At the PBEsol level, a neutral Te vacancy (site 6 of 6) in MgCd3Zn2Te6 (P3m1) (36-atom cell) shows an average outward displacement of the defect's nearest neighbors of -0.497 Å and a maximum host-atom displacement Δr_max of 1.050 Å.

According to PBEsol, a Sn_Sc center (site 1 of 3) in Sc₃YO₆ (R3) (1/12 substitution) has a ΔE_sub of 6.55 eV.

At the PBEsol level, a 2D form of AlBN₂ shows a VBM depth below vacuum of 5.32 eV.

According to GFN1-xTB (tight binding), AlGaAs2 (Cm) has an average volume per atom of 22.8 Å^3/atom.

According to PBEsol, a v_Co (q = 0) center (next to 9 Co and 3 Ir) in Co₃Ir (P6̄m2) (36-atom supercell) has a density of states N(E) averaged over approximately EF ± 0.4 eV of 1.192 states/eV per atom, a spin polarization P close to the Fermi level of -17.00 %, a total spin moment per cell of 43.38 μB and a highest spin magnetic moment among all atomic sites of 1.780 μB.

At the PBE level, Ni₂Pr₂I (P6₃/mmc) shows an average volume per atom of 25.6 Å^3/atom.

At the LDA level, a Mgᵢ (q = 0) center in MgO (magnesia) (P4₂/mnm) (Mg-rich case, periodic cell with 32 atoms) shows an energy of formation of 2.48 eV.

According to PBE+D3(BJ), SiO₂ (silicon dioxide) (P6₄22) has a formation energy per atom of -2.72 eV per atom. Measurements on SiO2 (alpha quartz, P3121) find a formation enthalpy of -910.7 kJ/mol (single crystal, 298.15 K).

According to r²SCAN, Al₃Ag (P6̄m2) has an average volume per atom of 16.3 Å^3/atom.

According to PBEsol, a v_P (q = 0) center in In₄PAsSb₂ (R3m) (32-atom supercell) (remark: doubtful) has a total spin moment per cell of 0.495 μB and a highest spin magnetic moment among all atomic sites of 0.038 μB.

At the PBE level, Al₃Cu₂ (P3̄m1) shows a density of states N(E) averaged over approximately EF ± 0.4 eV of 0.279 states/eV per atom.

At the PBE level, a v_Co (q = 0) center in FeCo₃ (Pm3̄m) (32-atom supercell) shows a density of states N(E) averaged over approximately EF ± 0.4 eV of 1.183 states/eV per atom, a spin polarization P close to the Fermi level of -38.46 %, a total spin moment per cell of 55.96 μB and a highest spin magnetic moment among all atomic sites of 2.516 μB.

At the LDA level, a v_Sc (q = 0) center (site 1 of 2) in Sc₄YN₅ (C2/m) (30-atom supercell) shows a calculated width of the largest electronic gap close to EF of 0.421 eV and a calculated E_gap (HOMO-LUMO) of 0.000 eV.

According to PBE+D3(BJ), a 2D form of WSSe (P3m1) (thickness of 2 layers) (remark: doubtful) has a VBM depth below vacuum of 5.65 eV.

At the PBEsol level, a v_Th (q = 0) center in Cu₂ThH₂ (P6/mmm) (30-atom supercell) shows a density of states N(E) averaged over approximately EF ± 0.4 eV of 0.427 states/eV per atom.

At the PBEsol level, a (101̄0)-cut slab of MoWGe₂ (t ≈ 8 Å, outermost Ge atoms replaced with Si) shows a ⟨dNN⟩ of 2.492 Å, a separation of the outermost nuclei along the surface normal of 6.982 Å and a separation between a replacement atom and the closest atom in the rest of the thin film of 2.471 Å.

At the HSE06@PBE level, ZrLi₂TeO₆ (R3) shows a calculated width of the largest electronic gap close to EF of 4.828 eV and a calculated E_gap (HOMO-LUMO) of 4.828 eV. Measurements on ZrLi2TeO6 (R3) find a band gap of 4.06 eV.

According to r²SCAN, a C_N center (next to 2 Hf and 4 Ti) in Ti₅HfN₆ (P1̄) (1/12 substitution) (remark: doubtful: it includes the strain energy of another functional's geometry) has a ΔE_sub of 1.55 eV.

According to PET-OMat-S (machine-learned potential), the (112̄0) facet of MgZrO₃ (magnesium zirconate) (R3c) (10.7 Å slab) has an E_surf of 1.41 J m-2.

At the PBEsol level, a 2D form of 2H graphite (carbon) (thickness of 3 layers) (remark: doubtful) shows a workfunction of 4.38 eV. Experiment gives C (graphene, P63/mmc) a work function of 4.6 eV (monolayer).

At the PET-MAD-S 1.6 (machine-learned potential) level, the (100) surface of Cu3Al (Pmmn) (8.5 Å film) shows an E_surf of 1.64 J m-2.

At the PBEsol level, the (100) surface of Zn5SeTe4 (Imm2) (4.2 Å film) shows an electron affinity of 3.03 eV.

According to PET-MAD-S 1.6 (machine-learned potential), ScZr2CN2 (P3m1) has a formation energy per atom of -1.71 eV per atom.

At the PW91 level, the (110) surface of CuAl4 (Immm) (9.0 Å film) shows a density of states N(E) averaged over approximately EF ± 0.2 eV of 0.394 states/eV per atom.